Computed values

Within r2SCAN+rVV10, ordered Ta1.5Nb0.5S [P4mm] is found to have a volume of 16.9 Å³ per atom. Mn7O12 [P-1] was studied in r2SCAN+U, where its volume equals 10.9 Å³ per atom. VOBr2 (vanadium oxydibromide) [Imm2] was studied in r2SCAN+U+rVV10, where its volume equals 21.2 Å³ per atom. Within r²SCAN, B3O4F [Pca21] is found to have a volume of 8.3 Å³ per atom. Within r²SCAN, B2Ir3La [P6/mmm] (without spin polarization) is found to have a volume of 13.9 Å³ per atom. When B2Ir3La (P6/mmm) is measured, the volume is 13.82 Å³/atom (diffraction). Within r2SCAN+U, Co3H3O10P2 [P1] is found to have a volume of 9.9 Å³ per atom. Within r2SCAN+U, F6NbNi [P-1] is found to have a volume of 13.3 Å³ per atom. Within r2SCAN+rVV10, Sr3Sc2O5I2 [I4/mmm] is found to have a volume of 19.6 Å³ per atom.